First-principles data

HSE06@PBE run on PbBaSSe (R3m, rhombohedral), (11-20) facet, 6.8 Å film finished: electron affinity χ = 2.7 eV
GGA-PBE run on rhombohedral SnCdO3, (0001) facet, 5.0 Å film finished: valence band maximum below the vacuum level = 6.0 eV
PBE+D3(BJ) run on rhombohedral Bi, (11-20) facet, 13.6 Å film (remark: doubtful: it includes the strain energy of another functional's geometry) finished: surface energy = 0.7 J/m² [experiment: Bi (phase not stated): mean surface energy = 0.501 J/m² (509 to 518 K)]
GGA-PBE run on D022 Pd3Ta (I4/mmm, tetragonal) finished: formation energy = -0.5 eV/atom [experiment: formation enthalpy = -144.4 kJ/mol (direct synthesis calorimetry at 1473 K)]
LDA run on ordered Sn0.5Si0.25Ge0.25O2 (P1, triclinic) finished: calculated energy band gap = 2.4 eV
GGA-PBE run on GaPd2Sb (Pmn21, orthorhombic) finished: electronic DOS in a window of about ±0.2 eV centered on the Fermi energy = 0.259 states/eV per atom
GGA-PBE run on ordered In0.2Ga0.4Al0.4Sb (R3m, rhombohedral), Sn-on-Sb substitution (next to 1 Al and 3 Ga), 1 in 20 finished: energy of substitution = 0.7 eV
GGA-PBE run on CoMnCs4S4 (I222, orthorhombic) finished: total magnetic moment per atom = 0.8 μB/atom
LDA run on WMoS2Te2 (P-6m2) (remark: doubtful: it includes the strain energy of another functional's geometry) finished: formation energy = -0.5 eV/atom
GGA-PBEsol run on ordered GaSb0.25As0.75 (P-43m, cubic) finished: unit-cell parameter a = 5.799 Å
PW91 run on B2 RuSc, (110) facet, 9.1 Å film finished: work function = 4.0 eV
r²SCAN run on Ni3ZnO4 (R-3m, rhombohedral) finished: maximum local spin moment = 1.569 μB
GGA-PBEsol run on Sb2Se2Te, freestanding sheet finished: electron affinity χ = 4.7 eV
HSE06@PBE run on GeO2, (001)-cut slab, about 7 Å thick, with Sn for the outermost Ge finished: electron affinity χ = 5.2 eV
PET-OMat-S (machine-learned potential) run on In3GaSb2N2 (Pm) finished: average volume per atom = 23 A^3/atom
GGA-PBEsol run on rutile MoO2 (P42/mnm), (001) surface, 6.4 Å film finished: surface energy = 1.2 J/m²
r²SCAN run on Ni4ThYB4C2 (Cmmm, orthorhombic) finished: density ρ = 7.742 g/cm^3, average nearest-neighbor distance = 1.873 Å, unit-cell parameter a = 5.107 Å, b = 10.26 Å, c lattice constant = 5.102 Å, mean Th–neighbor distance (4 nearest neighbors) = 2.552 Å
PBE+D3(BJ) run on BiSbSeTe2 (P21/m, monoclinic), freestanding sheet, 2 layers finished: electron affinity χ = 4.5 eV
PBE+D3(BJ) run on zinc-blende InSb (F-43m, cubic), (110) facet, 9.4 Å film finished: valence band maximum below the vacuum level = 4.6 eV [experiment: ionisation energy = 4.77 eV (single crystal, (110) face, 300 K, p-type, 5e14 cm-3, photoelectric emission)]
GGA-PBE run on ordered W0.5Mo0.5 (Cmmm, orthorhombic), (100) facet, 9.5 Å film finished: work function = 4.0 eV
GGA-PBE run on Al5Mo (P-1, triclinic), Cd-on-Al substitution (next to 9 Al and 3 Mo), 1 in 30 finished: energy of substitution = 0.9 eV
r²SCAN run on MoTiSi2 (Pmn21, orthorhombic), (100) facet, 7.9 Å film finished: work function = 4.3 eV
PBEsol0 run on YLuSe2F2 (R-3m), Hf substituting for Lu, 1 in 4 finished: calculated width of the largest electronic gap close to EF = 2.048 eV, calculated energy of the lowest unoccupied state relative to the highest occupied state = 0.000 eV
rev-vdW-DF2 run on ordered MoSe0.5Te1.5 (P3m1, trigonal) finished: unit-cell parameter a = 3.476 Å
LAK run on TiCdCl6 (C2, monoclinic) (remark: doubtful) finished: reciprocal of the direction-averaged inverse hole effective mass = 1.898 m_0
PET-OMat-S (machine-learned potential) run on W2MoNbSe8 (Pmm2, orthorhombic) (remark: doubtful: it includes the strain energy of another functional's geometry) finished: formation energy referenced to the Pmm2 phases of NbW3Se8 and NbMo3Se8 = 4.250 meV atom⁻¹
GGA-PBEsol run on TiSi2-type TiGe2 finished: electronic DOS in a window of about ±0.4 eV centered on the Fermi energy = 0.377 states/eV per atom
rSCAN run on NiCsCl3 (P63/mmc, hexagonal) finished: maximum local spin moment = 1.570 μB [experiment: ordered moment = 1.04 μB (for Ni, neutron scattering)]
GGA-PBE run on Sc2CSe (R-3m) finished: average volume per atom = 16 A^3/atom
r²SCAN run on stannite ZnCu2GeTe4 finished: unit-cell parameter a = 6.032 Å, c lattice constant = 11.97 Å [experiment: a = 5.999 Å (reported as stannite, Cu/Zn disorder likely, X-ray diffraction)]
PW91 run on TiAs (P63/mmc, hexagonal), (11-20) facet, 3.7 Å film (remark: doubtful: it includes the strain energy of another functional's geometry) finished: surface energy = 0.9 J/m²
rVV10 run on ordered GeS0.25Se0.5Te0.25 (Pm, monoclinic), neutral Ge monovacancy (next to 2 Se and 1 Te), 32-atom cell, from the pure elements finished: defect formation enthalpy ΔHf = 1.1 eV